Computed values

Q: What does AM05 give for ordered Mg0.75Zn0.25O (Cmmm) (at 6 GPa)?
A: The cell volume per atom is 9 Å³ per atom.

Task: estimate the DFT-r2SCAN result for O3PbSn (R-3c).
Answer: cell volume per atom 13 Å³ per atom
In the lab, O3PbSn (Fd-3m) shows a volume of 15.39 Å³/atom (diffraction).